Calculated properties

AM05 gives 3R-silver indium oxide ((0001) in-plane biaxial strain of +3.6%) an energy difference ΔE with respect to the unstrained lattice of 20.47 meV atom⁻¹ and an avg. in-plane stress (+ = tension) of 5.696 GPa.

r2SCAN gives rock-salt HfN [Fm-3m] (+2.4% biaxial strain in the (110) plane) a volume of 12 A^3/atom. Experimentally, unstrained HfN (Fm-3m) has a volume of 11.53 Å³/atom (diffraction).

PET-OMat-S+D3(BJ) (machine-learned potential) gives BeS$_3$Zn$_2$ [P3m1, #156] ((10$\bar{1}$0) in-plane biaxial strain of +1%) an energy difference ΔE with respect to the unstrained lattice of 1.662 meV atom⁻¹ and an avg. in-plane stress (+ = tension) of 1.513 GPa.

r2SCAN predicts that rock-salt titanium(IV) carbide [Fm$\bar{3}$m, #225] has a volume of 10 A^3/atom. As measured, it has a volume of 10.13 Å³/atom (diffraction).

GFN1-xTB (tight binding) predicts that wolfram (W) [Im$\bar{3}$m, #229] ((111) in-plane biaxial strain of -1%) has a volume of 17 A^3/atom. When unstrained W (Im-3m) is measured, the volume is 15.85 Å³/atom (298 K, diffraction).

PW91 gives SbTa$_3$ [Pm$\bar{3}$n, #223] a density of states N(E) averaged over approximately E$_F$ ± 0.2 eV of 0.349 states/eV per atom.

PBEsol predicts that defect chalcopyrite zinc indium selenide has a K$_0$ of 34 GPa.

PBEsol gives C$_2$Ta$_2$TiV [P3m1, #156] a formation energy from the elements of -0.6 eV atom⁻¹.